Benchmark for Ba3P4 (Fdd2)

Volume. Calculations give 31.18 Å³/atom with CHGNet 0.3.0 (machine-learned potential), 28.86 Å³/atom with DFT (PBEsol), 27.56 Å³/atom with PET-OMAD-S+D3(BJ) (machine-learned potential), 30.4 Å³/atom with DFT (r2SCAN), 30.45 Å³/atom with DFT (PBE) and 29.82 Å³/atom with r2SCAN+rVV10. In the lab it is 29.74 Å³/atom (diffraction).